Calculated properties

wurtzite SiC, +1% biaxial strain in the (11-20) plane by GFN1-xTB (tight binding) (remark: without LO-TO splitting) -> ω_max(Γ) 689 1/cm; vs measured: unstrained SiC (3C (zinc blende), F-43m): highest zone-centre phonon = 797.5 cm⁻¹ (292 K, FTIR reflectance)
δ-AuSn (P63/mmc) by PET-OMat-S (machine-learned potential) (remark: without LO-TO splitting) -> ω_max(Γ) 153 1/cm
ordered HgSe0.25Te0.75 (#215), -3.6% uniaxial strain along [111] by DFT-r2SCAN (remark: without LO-TO splitting) -> ω_max(Γ) 154 1/cm
Ca2AsBr (#187) by optB88-vdW (remark: without LO-TO splitting) -> ω_max(Γ) 212 1/cm
ordered AlP0.25As0.75 (#121) by MACE-MPA-0 (machine-learned potential) (remark: without LO-TO splitting) -> ω_max(Γ) 380 1/cm
Ni4SeTe3 (P-6m2) by MACE-MPA-0 (machine-learned potential) (remark: without LO-TO splitting) -> ω_max(Γ) 201 1/cm
InCa3 (#225), +1.5% biaxial strain in the (111) plane, other dimensions held by CHGNet 0.3.0 (machine-learned potential) (remark: without LO-TO splitting) -> ω_max(Γ) 158 1/cm
NbTaNa2O6 (#123) by SevenNet-0 (machine-learned potential) (remark: without LO-TO splitting) -> ω_max(Γ) 894 1/cm
FePtNi2 (Pmm2) by SevenNet-l3i5 (machine-learned potential) (remark: without LO-TO splitting) -> ω_max(Γ) 279 1/cm
NbTaLi2O6 (#148), +3% biaxial strain in the (0001) plane, other dimensions held by MACE-MPA-0 (machine-learned potential) (remark: without LO-TO splitting) -> ω_max(Γ) 852 1/cm
Cu7InO4 (#12) by MACE-MPA-0+D3(BJ) (machine-learned potential) (remark: without LO-TO splitting) -> ω_max(Γ) 643 1/cm
delafossite AlCuO2 (#166), -0.8% biaxial strain in the (0001) plane by DFT-PBEsol (remark: without LO-TO splitting) -> ω_max(Γ) 758 1/cm; vs measured: unstrained AlCuO2 (delafossite, R-3m): highest zone-centre phonon = 767 cm⁻¹ (powder, Raman spectroscopy)
CaFCl (F-43m) by PET-OMAD-S (machine-learned potential) (remark: without LO-TO splitting) -> ω_max(Γ) 260 1/cm
SnTh (#221) by DFT-r2SCAN (remark: without LO-TO splitting) -> ω_max(Γ) 102 1/cm
Cd2LaGe2 (#164) by PET-OMat-S (machine-learned potential) (remark: without LO-TO splitting) -> ω_max(Γ) 169 1/cm
InGaSe2 (R3m) by PBE+D3 (remark: without LO-TO splitting) -> ω_max(Γ) 265 1/cm
V2Hf3N5 (#166) by SevenNet-0 (machine-learned potential) (remark: without LO-TO splitting) -> ω_max(Γ) 564 1/cm
Ni3Pd (#166) by MACE-MPA-0 (machine-learned potential) (remark: without LO-TO splitting) -> ω_max(Γ) 272 1/cm
CdCO3 (#167), on the lattice of MgCO3 by DFT-PBE (remark: without LO-TO splitting) -> ω_max(Γ) 1537 1/cm
wurtzite AlN (P63mc), +1% biaxial strain in the (10-10) plane by DFT-PBE (remark: without LO-TO splitting) -> ω_max(Γ) 695 1/cm; vs measured: AlN (F-43m): highest zone-centre phonon = 646 cm⁻¹ (film, infrared spectroscopic ellipsometry)
LiNd2AgAs4 (P-4m2) by PET-OMat-S (machine-learned potential) (remark: without LO-TO splitting) -> ω_max(Γ) 344 1/cm
AlBr3, sheet by PET-OMat-S (machine-learned potential) (remark: without LO-TO splitting) -> ω_max(Γ) 389 1/cm
t-Te by DFT-r2SCAN (remark: without LO-TO splitting) -> ω_max(Γ) 142 1/cm; vs measured: highest zone-centre phonon = 142 cm⁻¹ (crystalline tellurium, Raman scattering)
ordered AlP0.5Sb0.5 (#115), -2.4% uniaxial strain along [100] by rev-vdW-DF2 (remark: without LO-TO splitting) -> ω_max(Γ) 387 1/cm